DFT-PBE run on Fe1 Mn1 Pt2 (Pmmm) finished: atomic volume = 14.2 Å³ per atom
SevenNet-l3i5 (machine-learned potential) run on O6 Re1 Se1 (P6/mmm), at 4.5 GPa finished: atomic volume = 13.7 Å³ per atom
DFT-PBEsol run on Ba1 O6 Sr1 Zr2 (P4/mmm) finished: atomic volume = 14.3 Å³ per atom
PET-OMAD-S (machine-learned potential) run on Ge1 Si9 Ta1 W4 (I4mm), under biaxial strain of +1% in the (001) plane finished: atomic volume = 13.9 Å³ per atom
PBE+D3(BJ) run on H2 Nb1 Se6 Ta1 (R3) finished: atomic volume = 18.5 Å³ per atom
DFT-PBEsol run on Al1 N3 Ti4 (P63/mmc), under biaxial strain of +3% in the (0001) plane finished: atomic volume = 11.5 Å³ per atom; vs experiment: unstrained Al1 N3 Ti4 (P63/mmc): volume = 11.33 Å³/atom (diffraction)
AM05 run on ordered W0.5Mo0.5N (P63/mmc) finished: atomic volume = 9.9 Å³ per atom
SevenNet-l3i5 (machine-learned potential) run on Ge3 Pb1 (P3m1) finished: atomic volume = 28.5 Å³ per atom
PET-OMat-S (machine-learned potential) run on As5 Ga2 In4 Sb1 (C2) finished: atomic volume = 28.7 Å³ per atom
PET-OMAD-S (machine-learned potential) run on As1 Ni6 P3 Sc1 (P-6m2), -1.2% [0001] uniaxial strain finished: atomic volume = 12.0 Å³ per atom
PET-OMat-S (machine-learned potential) run on Ba2 O6 Sn1 Zr1 (P4/mmm), -1% [001] uniaxial strain finished: atomic volume = 14.9 Å³ per atom
PET-OMAD-S (machine-learned potential) run on Cu1 Ni1 Ru1 (Fmm2) finished: atomic volume = 12.0 Å³ per atom
BKS (force field) run on O2 Si1 (I41/amd) finished: atomic volume = 8.2 Å³ per atom; vs experiment: O2 Si1 (P3221): volume = 12.56 Å³/atom (diffraction)
MACE-MPA-0 (machine-learned potential) run on Au1 Cs1 O1 (Cmcm) (remark: doubtful: it relaxed to a cell whose proportions differ from the given one's by over 8%) finished: atomic volume = 33.5 Å³ per atom; vs experiment: Au1 Cs1 O1 (I4/mmm): volume = 26.54 Å³/atom (diffraction)
Stillinger-Weber (force field) run on Hg4 S2 Se1 Te1 (P3m1) finished: atomic volume = 27.7 Å³ per atom
DFT-PBE run on Li2PbMgP2O8 (P-3) finished: atomic volume = 11.2 Å³ per atom